Computed values

crystal & space group & system & functional & remark & result & observed \\
\hline
TaNb2N3 & C2/m & at 2.5 GPa & PBE & - & longest distance from N to its first shell of neighbours 2.284 Å; change in volume -0.793 % & - \\
Hf₂NbMoN₄ & P-6m2, No. 187 & under biaxial strain of -0.5% in the (0001) plane & PBEsol & - & lattice constant a 2.984 Å; lattice constant c 11.02 Å; density 11.76 g/cm³; mean distance to the nearest neighbour 2.188 Å; shortest distance from Nb to its first shell of neighbours 2.184 Å; longest distance from Nb to its first shell of neighbours 2.184 Å & - \\
Na₃BiO₄ & Cmmm, No. 65 & under biaxial strain of -1.6% in the (001) plane & GLLB-SC & - & calculated band gap 2.87 eV & unstrained Na3BiO4 (monoclinic, P2/c): band gap = 2.61 eV (powder) \\
CdS & Cmc21 & - & PBE & doubtful: it includes the strain energy of another functional's geometry & energy of formation -0.65 eV/atom & CdS (α, wurtzite, P63mc): formation enthalpy = -34.5 kcal/mol (298 K) \\